Computed values

Experimentally, Al2NpPd5 (I4/mmm) has a band gap of 0 eV (a metal, no gap). Al2NpPd5 [I4/mmm, tetragonal] was studied in r2SCAN, where its calculated band gap equals 0.0 eV.

Na2Zn3(SeO3)4 [C2/c] was studied in HSE06, where its calculated band gap equals 5.1 eV.

BaO16Ti8 [I-4, tetragonal] was studied in HSE06, where its calculated band gap equals 1.2 eV.

Within HSE06, CrF6Rb2Tl [Fm-3m, cubic] is found to have a calculated band gap of 5.6 eV.

Hf4IrPt3 [Pmm2, orthorhombic] was studied in r2SCAN, where its calculated band gap equals 0.0 eV.

Au2CuPd [Fm-3m, cubic] was studied in r2SCAN, where its calculated band gap equals 0.0 eV.

Ba6GaBr5 [C2/m] was studied in HSE06, where its calculated band gap equals 0.0 eV.

Ba2Cu3NaO6 [Fmmm, orthorhombic] was studied in HSE06, where its calculated band gap equals 2.0 eV.

C12H8Ag2N4 [C2/c, monoclinic] was studied in HSE06, where its calculated band gap equals 3.3 eV.

N4RbReTh [P2_1/m, monoclinic] was studied in HSE06, where its calculated band gap equals 3.4 eV.

Within HSE06, CuK4P2S8 [P-1, triclinic] is found to have a calculated band gap of 1.9 eV.

InRhBr6 [C2] was studied in HSE06, where its calculated band gap equals 2.9 eV.

Within HSE06, Eu4BiI5 [C2/m] is found to have a calculated band gap of 1.5 eV.

Ba2NiSb2 [C2/m, monoclinic] was studied in HSE06, where its calculated band gap equals 0.0 eV.

H2O3Sr2 [P-3m1, trigonal] was studied in HSE06, where its calculated band gap equals 5.1 eV.

Cl6LiTi2 [C2/m, monoclinic] was studied in HSE06, where its calculated band gap equals 1.2 eV.